DFT results

[DD-r2SCANH] YAuSe2 in R-3m, on the lattice of YAuS2: calculated Eg^dir = 3.444 eV
[r2SCAN+SOC] epsilon-SnAg₃, ε_[010] = +1.5%, uniaxial: average volume per atom = 18.9 Å³/atom [measured: unstrained SnAg3 (Pmmn): volume 18.49 Å³/atom (diffraction)]
[MACE-MPA-0 (machine-learned potential)] Y6Si3TeS2 in C2/m: average volume per atom = 24.5 Å³/atom
[PET-OMAD-S (machine-learned potential)] cubic NbHf₃CN₃ in Pm3̄m: average volume per atom = 11.4 Å³/atom